First-principles data

rubidium copper tantalum selenide (Rb2CuTaSe4) (Fddd, No. 70) by r²SCAN -> atomic volume 31.5 Å³ per atom [measured: volume 31.01 Å³/atom (diffraction)]
barium calcium uranium oxide (Ba2CaUO6) (R-3, No. 148) by HSE -> calculated energy band gap 4.14 eV
Li4Pd3O8 (P4332), no spin by r²SCAN -> atomic volume 9.8 Å³ per atom
potassium cobalt oxide (K2CoO3) (Cmcm, No. 63), double counting: fixed, kelvin: 600 by PBEsol+DMFT at 600 K with a fixed double counting, paramagnetic -> ratio of the DMFT effective mass to the band mass 2.9, γ per formula unit (DMFT) 104.4 mJ/(mol K²), max. long-lived local moment mz (DMFT, PM phase) 1.3 μB, largest equal-time local moment ⟨m_z²⟩^(1/2) from dynamical mean-field theory (DMFT) 1.99 μB